PET-OMat-S (machine-learned potential) run on trigonal Ag2MgHfSe4 (P-3m1) finished: polycrystalline shear modulus in the Voigt-Reuss-Hill approximation = 9.73 GPa, VRH Young's modulus = 27.22 GPa, C11 = 47.13 GPa, C12 = 26.26 GPa, C13 = 40.56 GPa, C33 = 168.2 GPa
PBEsol run on luberoite (Pt5Se4) finished: density of states N(E) averaged over approximately EF ± 0.4 eV = 0.328 states/eV per atom
rev-vdW-DF2 run on WMoS4 (P-6m2) finished: a-axis length = 3.168 Å, c lattice constant = 12.36 Å, mass density = 6.303 g/cm3, average nearest-neighbor distance ⟨dNN⟩ = 2.413 Å, d_min(S–first shell) = 2.410 Å, distance from S to its farthest first-shell neighbor = 2.416 Å
HSE06 run on Pb2SSe, freestanding sheet finished: calculated electronic band gap = 1.8 eV
PBE run on Cs2CuInBr6 (I4/mmm), -0.75% biaxial strain in the (110) plane finished: volume per atom = 35 Å^3/atom
r²SCAN+rVV10 run on rhombohedral GeSb2S4 (R3m), under uniaxial strain of -0.5% in the [0001] direction finished: a-axis length = 3.839 Å, c lattice constant = 38.21 Å, mass density = 4.540 g/cm3, average nearest-neighbor distance ⟨dNN⟩ = 2.640 Å, d_min(Sb–first shell) = 2.642 Å, distance from Sb to its farthest first-shell neighbor = 2.897 Å
PBE+D3(BJ) run on trigonal Na2SO (P31m) finished: calculated electronic band gap = 1.1 eV
PBEsol run on InAlPSb (R3m), +2% biaxial strain in the (0001) plane (remark: without LO-TO splitting) finished: highest Γ-point phonon frequency = 406 cm-1
GW (G₀W₀@PBE) run on trigonal carborundum (SiC) (P3m1) finished: calculated electronic band gap = 2.6 eV; vs measured: SiC (hexagonal, P63mc): band gap = 3.26 eV
PBEsol run on rhombohedral Hf2Zr2C3N (R-3m), +0.5% equibiaxial strain in (0001) finished: density of states N(E) averaged over approximately EF ± 0.2 eV = 0.156 states/eV per atom, strain energy = 0.978 meV per atom, half-trace of the in-plane stress tensor (compression negative) = 2.699 GPa
PBE0@PBE run on tetragonal GaAlN2 (P4/mmm), -0.8% equibiaxial strain in (001) finished: calculated electronic band gap = 3.2 eV
PBE+D3(BJ) run on trigonal TiMoS2Te2 (P3m1) finished: ΔHf = -0.8 eV atom⁻¹
rVV10 run on VSnSe4 (P2/m), -4.5% uniaxial strain along [010], other dimensions held (remark: doubtful) finished: strain energy = 13.89 meV per atom
LDA (VWN) run on MoVS4 (P-6m2), +1.5% biaxial strain in the (0001) plane, other dimensions held finished: calculated electronic band gap = 0.0 eV
PBE run on B11 TiCu finished: volume per atom = 14 Å^3/atom; vs measured: volume = 14.22 Å³/atom (diffraction)
HSE06 run on cubic Tl3PBr6 (Fm-3m), P = 1 GPa finished: calculated electronic band gap = 0.8 eV